formula; space group; case; functional; atomic volume [A^3/atom]; observed
Cu3Pd5; No. 12; -; HSE06; 14.2; -
MgMnZn; P4/nmm; -; r²SCAN; 14.7; -
LaLu5N6; C2/m; -; r²SCAN; 14.2; -
HfAg2Cs2Se4; No. 21; -; r²SCAN; 32.2; -
L12 InPt3; -; ε_[110] = +0.8%, uniaxial; LDA; 15.7; unstrained InPt3 (Pm-3m): volume = 15.86 Å³/atom (diffraction)
C28H30O2S2; No. 2; -; rVV10; 9.2; volume = 9.95 Å³/atom (293 K, diffraction)
Co3CuHf2; No. 194; -; PET-OMat-S (machine-learned potential); 13.8; -
ZnV3; No. 221; -; PBEsol; 13.0; -